Simulation summary

orthorhombic Cd<sub>3</sub>GeS<sub>3</sub>Te (space group Amm2, no. 38) by HSE06 hybrid DFT → V/N 26.5 Å^3/atom
HfTaCoSi2 (space group I-4m2) by r2SCAN meta-GGA (remark: doubtful) → V/N 15.6 Å^3/atom
monoclinic CH<sub>4</sub>As<sub>2</sub>Te (space group P2<sub>1</sub>/c, no. 14) by HSE06+D3(BJ) → V/N 18.1 Å^3/atom
trigonal KCaSbCl<sub>6</sub> (space group P312, no. 149) by PET-OMat-S (machine-learned potential) → V/N 33.4 Å^3/atom
tetragonal K<sub>3</sub>CuS<sub>2</sub> (space group I4<sub>1</sub>/amd, no. 141) by PET-MAD-S 1.6 (machine-learned potential) → V/N 28.5 Å^3/atom
hexagonal MnMoIr<sub>6</sub> (space group P-6m2, no. 187), ferromagnetic alignment by DFT (PBEsol) → V/N 13.9 Å^3/atom
orthorhombic C<sub>2</sub>H<sub>3</sub>As (space group Cmc2<sub>1</sub>, no. 36) by DFT-LDA → V/N 11.7 Å^3/atom
cubic TaIr (space group Pm-3m, no. 221) by OFR2 → V/N 16.1 Å^3/atom; vs observed: TaIr (Pmma): volume 15.47 Å³/atom (diffraction)
trigonal ordered Sn<sub>0.5</sub>Ge<sub>0.5</sub>Pb<sub>2</sub> (space group P-3m1, no. 164) by r2SCAN meta-GGA → V/N 37.3 Å^3/atom
hexagonal WS<sub>2</sub> (space group P-6m2, no. 187), at 1 GPa by r2SCAN+D3(BJ) → V/N 18.1 Å^3/atom; vs observed: WS2 (R3m) at ambient pressure: volume 17.74 Å³/atom (diffraction)
monoclinic Sc<sub>2</sub>AlNbO<sub>7</sub> (space group C2/m, no. 12), 100% unlike-species pairs, C2/m ordering by DFT (PBEsol) → V/N 13.0 Å^3/atom
β-Fe<sub>2</sub>PO<sub>5</sub> (space group I4<sub>1</sub>/amd, no. 141) by SCAN+rVV10 (remark: not the ground state) → V/N 11.1 Å^3/atom; vs observed: volume 11.08 Å³/atom (293 K, diffraction)
NiAs-type TiTe, at 4.5 GPa by optB86b-vdW → V/N 20.0 Å^3/atom; vs observed: TiTe (P63/mmc) at ambient pressure: volume 20.34 Å³/atom (diffraction)
rhombohedral Na<sub>4</sub>BiCo<sub>3</sub>O<sub>8</sub> (space group R-3m, no. 166) by PBE+U → V/N 11.7 Å^3/atom
orthorhombic Mg<sub>4</sub>La<sub>2</sub>PtAg (space group Amm2, no. 38) by DFT-LDA → V/N 22.8 Å^3/atom
rhombohedral InCuSe (space group R-3m, no. 166) by N12 → V/N 24.1 Å^3/atom; vs observed: InCuSe (F-43m): volume 16.16 Å³/atom (diffraction)
W6TeS3 (space group Amm2) by GFN1-xTB (tight binding) → V/N 16.6 Å^3/atom
hexagonal Fe<sub>2</sub>GaC (space group P-6m2, no. 187) by PET-OMat-S (machine-learned potential) → V/N 10.7 Å^3/atom
monoclinic In<sub>6</sub>Al<sub>3</sub>GaP<sub>10</sub> (space group Pm, no. 6), (100) in-plane biaxial strain of -4.5% by HSE06 hybrid DFT → V/N 22.1 Å^3/atom
orthorhombic MnB<sub>4</sub> (space group Immm, no. 71), (001) in-plane biaxial strain of +1% by DFT (PBEsol) → V/N 7.3 Å^3/atom; vs observed: unstrained MnB4 (C2/m): volume 7.33 Å³/atom (diffraction)
tetragonal MnCoIn (space group I4mm, no. 107) by DFT (PBEsol) → V/N 14.5 Å^3/atom
trigonal Bi<sub>2</sub>Se<sub>3</sub> (space group P31c, no. 159) by DFT (PBEsol) → V/N 28.6 Å^3/atom; vs observed: Bi2Se3 (R-3m): volume 28.38 Å³/atom (diffraction)
tetragonal Cu<sub>5</sub>SnGe (space group P4/mmm, no. 123) by PET-OMat-S (machine-learned potential) → V/N 14.8 Å^3/atom
rhombohedral Sr<sub>3</sub>V<sub>2</sub>O<sub>8</sub> (space group R-3m, no. 166) by CHGNet 0.3.0 (machine-learned potential) → V/N 14.7 Å^3/atom; vs observed: volume 14.10 Å³/atom (diffraction)